DFT results

HSE06+D3(BJ) predicts that C12H4I4O2S4 (P-1, No. 2) has a formation energy from the elements of 0.05 eV/atom. PBEsol predicts that Al2Ti2HfN5 (R-3m, No. 166) has a formation energy from the elements of -1.58 eV/atom. PBEsol gives strontium nitride iodide (R-3m, No. 166) a formation energy from the elements of -1.25 eV/atom. HSE06 predicts that strontium aluminum niobate (P4/mmm, No. 123) has a formation energy from the elements of -3.10 eV/atom. r2SCAN gives Bi2Sc6SbS3 (C2/m, No. 12) a formation energy from the elements of -1.47 eV/atom. LDA predicts that CdNa2STe (P3m1, No. 156) (remark: doubtful: it includes the strain energy of another functional's geometry) has a formation energy from the elements of -0.85 eV/atom. PBEsol gives MgZn4S3Se2 (Imm2) a formation energy from the elements of -0.86 eV/atom. SevenNet-0 (machine-learned potential) predicts that Pb2TiSrO6 (F-43m, No. 216) has a formation energy from the elements of -1.99 eV/atom. RPA@r2SCAN gives TiSc2C3 (P-3m1, No. 164) a formation energy from the elements of -0.49 eV/atom. r2SCAN predicts that ZnSn2PbTe4 (P2/m, No. 10) has a formation energy from the elements of -0.27 eV/atom. HSE06 gives TiWSi3C5 (P3m1, No. 156) (remark: doubtful: it includes the strain energy of another functional's geometry) a formation energy from the elements of 0.05 eV/atom. r2SCAN predicts that Gd3Ni3AlGa2 (Amm2) (remark: doubtful: it includes the strain energy of another functional's geometry) has a formation energy from the elements of -0.58 eV/atom. PBEsol+D3(BJ) predicts that TlHg2LiS4 (I-42m, No. 121) has a formation energy from the elements of -0.56 eV/atom. HSE06 gives Pd4Mo (R-3m, No. 166) a formation energy from the elements of -0.05 eV/atom. PET-OMAD-S (machine-learned potential) gives Al3Ir2RuSc3 (P-62m, No. 189) a formation energy from the elements of -0.80 eV/atom. MS-B86bl gives SnCo2Pt5 (I4/mmm, No. 139) (remark: doubtful: it includes the strain energy of another functional's geometry) a formation energy from the elements of -0.26 eV/atom. SOGGA11 predicts that InAlGa2Cu4Pd4Sc4 (I-42m, No. 121) has a formation energy from the elements of -0.61 eV/atom. r2SCAN predicts that BiCd2PO6 (Cmc21, No. 36) (remark: doubtful: it includes the strain energy of another functional's geometry) has a formation energy from the elements of -1.76 eV/atom. HSE06 gives CdCu2GeS3Se (Cm, No. 8) a formation energy from the elements of -0.52 eV/atom. PET-MAD-S 1.6 (machine-learned potential) predicts that Ga2AlB2N5 (R3m) has a formation energy from the elements of -0.79 eV/atom. MS1 gives Pt5W (P4/mmm, No. 123) a formation energy from the elements of -0.17 eV/atom. r2SCAN gives aluminum phosphate (P21, No. 4) a formation energy from the elements of -2.92 eV/atom. Experimentally, AlPO4 (P3221) has a formation enthalpy of -1734 kJ/mol (298.15 K, HF solution calorimetry of Juza et al.). MS-PBEl predicts that Pb2Hg3S4Se (Imm2) (remark: doubtful: it includes the strain energy of another functional's geometry) has a formation energy from the elements of -0.14 eV/atom. PET-OMat-S (machine-learned potential) gives Pd2Ru3Sc6 (Immm, No. 71) a formation energy from the elements of -0.62 eV/atom. rev-vdW-DF2 predicts that Hg3SiS2F6 (P-3m1) has a formation energy from the elements of -1.84 eV/atom. PBEsol predicts that HgAgLiSiSe4 (Pc, No. 7) has a formation energy from the elements of -0.48 eV/atom. HSE06 gives SnCo4Fe8Ge3 (P-43m, No. 215) a formation energy from the elements of -0.07 eV/atom. BLYP predicts that Sn2Ti (Fddd, No. 70) (remark: doubtful: it includes the strain energy of another functional's geometry) has a formation energy from the elements of -0.02 eV/atom. PET-OMat-S (machine-learned potential) predicts that MgBaC2N4 (R-3m, No. 166) has a formation energy from the elements of -0.63 eV/atom. PBEsol gives laitakarite (Bi4Se3) a formation energy from the elements of -0.27 eV/atom. PET-OMAD-S (machine-learned potential) gives ZnCd3Te2Se2 (Cm, No. 8) (P1 ordered phase, 50% dissimilar pairs) a formation energy from the elements of -0.47 eV/atom. vdW-DF-C09 gives Al4GaAs5 (I-4m2, No. 119) (remark: doubtful: it includes the strain energy of another functional's geometry) a formation energy from the elements of -0.45 eV/atom.